Simulation summary

We ran r²SCAN on a sheet of ScBiSe2Te (remark: doubtful) and found that its electron affinity χ is 4.9 eV.

When an isolated sheet of Bi2Te2Se (two layers, turned 180°, Te over Te) is calculated with HSE, the electron affinity χ is 4.4 eV.

We ran HSE on an isolated sheet of molybdenum(IV) sulfide (two layers, turned 180°, S over Mo) and found that its E_vac − E_VBM is 5.8 eV.

When PtIrW4Nb2 (space group Pm, #6) is calculated with r²SCAN, the volumetric mass density is 16.87 g cm⁻³, the mean nearest-neighbor separation is 2.578 angstrom, the lattice constant a is 5.047 angstrom, the cell parameter along the b axis is 5.053 angstrom, the lattice constant c is 5.051 angstrom and the β (conventional cell) is 90.36 degrees.

We ran GGA-PBEsol on ordered In0.5Al0.25Ga0.25As0.25Sb0.75 (space group Pm, #6) (2 + 2 superlattice) (remark: doubtful: it includes the strain energy of another functional's geometry) and found that its ΔH_f is -0.1 eV/atom.

We ran MACE-MPA-0 (machine-learned potential) on La2Pt4AlGeSi2 (space group P4mm) (1 + 1 superlattice) and found that its bulk modulus is 112 GPa.

When CdMgZn2Se2S2 (space group P-42m) (2 + 2 superlattice) is calculated with PET-MAD-S 1.6 (machine-learned potential), the second-order elastic constant C44 is 32.90 GPa, the ν_H is 0.325, the polycrystalline longitudinal elastic wave velocity v_l is 4.595 km/s, the transverse wave speed c_T in a polycrystalline solid is 2.341 km/s and the Debye temperature from elastic constants is 273.5 K.

When Bi2Mg2Ca (P-3m1) is measured, the volume is 29.57 Å³/atom (173 K, diffraction). We ran PET-OMat-S (machine-learned potential) on Bi2Mg2Ca (space group P-3m1, #164) and found that its mean atomic volume is 31 Å³/atom.

We ran GGA-PBEsol on ThSiTe (space group I4/mmm) and found that its density of states within about 0.4 eV of the Fermi energy is 0.297 states/eV per atom.

When Si6GeCSn4 (space group Pm, #6) (1 + 1 superlattice) is calculated with MACE-MPA-0 (machine-learned potential) (remark: doubtful: it relaxed to a cell whose proportions differ from the given one's by over 8%), the bulk modulus is 57 GPa.

When In4AsPSb2 (space group Pm) (1 + 1 superlattice) is calculated with AM05, the ΔH_f is -0.1 eV/atom.

When ordered Cd0.75Hg0.25Se0.25S0.25Te0.5 (space group P3m1, #156) (1 + 1 superlattice) is calculated with r²SCAN (remark: doubtful: it includes the strain energy of another functional's geometry), the ΔH_f is -0.5 eV/atom.

When AlCuAg (space group I4mm, #107) is calculated with GGA-PBE, the density of states within about 0.4 eV of the Fermi energy is 0.238 states/eV per atom.

When Al4Cu2NbTi (space group P-4m2, #115) is calculated with GGA-PBEsol, the ΔH_f is -0.2 eV/atom.

We ran HSE on a sheet of FeBr2 (two layers, parallel, Br over a deeper Br) and found that its largest on-site spin moment is 3.635 Bohr magnetons.

When Au2Cu2In3Sn (space group Pmm2) is calculated with GGA-PBE, the lattice constant a is 3.717 angstrom, the cell parameter along the b axis is 4.214 angstrom, the lattice constant c is 10.37 angstrom, the volumetric mass density is 10.06 g cm⁻³, the mean nearest-neighbor separation is 2.745 angstrom and the average distance between Cu and its 9 nearest neighbours is 2.783 angstrom.

When calcite-type aluminum orthoborate is calculated with GGA-PBEsol, the ΔH_f is -2.8 eV/atom.

We ran GGA-PBE on BiNaSe2 (space group P3m1, #156) and found that its electron band mass is 0.55 m_e.

We ran r²SCAN on ordered PdSi0.5Ge0.5 (space group Pmc21, #26) (1 + 1 superlattice) and found that its volumetric mass density is 8.411 g cm⁻³, its mean nearest-neighbor separation is 2.463 angstrom, its lattice constant a is 3.497 angstrom, its cell parameter along the b axis is 6.214 angstrom, its lattice constant c is 5.697 angstrom and its average distance between Ge and its 8 nearest neighbours is 2.632 angstrom.

When an isolated sheet of ferrous iodide (two layers, parallel, I over Fe) is calculated with GGA-PBE, the density of states within about 0.2 eV of the Fermi energy is 1.321 states/eV per atom, the spin polarisation near the Fermi level is -99.99 % and the largest on-site spin moment is 3.286 Bohr magnetons.

We ran PET-MAD-S 1.6 (machine-learned potential) on ordered Cd0.5Hg0.5S0.5Te0.5 (space group R3m, #160) and found that its second-order elastic constant C44 is 13.63 GPa, its highest Gamma-point phonon wavenumber of the calculated cell is 238.6 cm-1, its ν_H is 0.355, its polycrystalline longitudinal elastic wave velocity v_l is 3.192 km/s, its transverse wave speed c_T in a polycrystalline solid is 1.515 km/s and its Debye temperature from elastic constants is 162.7 K.

When NbTaCN (space group Pma2, #28) (2 + 2 superlattice) is calculated with PET-OMat-S (machine-learned potential), the ΔH_f is -0.8 eV/atom.

When an isolated sheet of tungsten disulphide (two layers, parallel, S over S) is calculated with PBE+D3(BJ), the E_vac − E_VBM is 5.5 eV.

When Ni2BaAs2 (space group C2/m, #12) is calculated with GGA-PBEsol, the mean atomic volume is 19 Å³/atom.

We ran GGA-PBEsol on ordered NaAgTe0.5Se0.5 (space group P4/nmm, #129) (2 + 2 superlattice) and found that its second-order elastic constant C44 is 13.25 GPa.

We ran GGA-PBE on fluorite-type CoSi2 (space group Fm-3m) and found that its calculated band gap is 0.0 eV.

When ordered CdS0.5Te0.5 (space group P-4m2, #115) is calculated with WC, the calculated band gap is 0.4 eV.

When SnSiO4 (space group P-421m) is calculated with r²SCAN, the ΔH_f is -2.3 eV/atom.

When VCr (space group P4/nmm) (2 + 2 superlattice) is calculated with GGA-PBEsol, the mean atomic volume is 12 Å³/atom.

We ran GGA-PBEsol on LiRbSe (space group P4/nmm, #129) and found that its calculated band gap is 2.4 eV.

When an isolated sheet of tantalum diselenide is calculated with LDA (VWN), the density of states within about 0.2 eV of the Fermi energy is 0.818 states/eV per atom.

When Al2IrCo (space group P4/mmm, #123) is calculated with LDA, the density of states within about 0.4 eV of the Fermi energy is 0.351 states/eV per atom.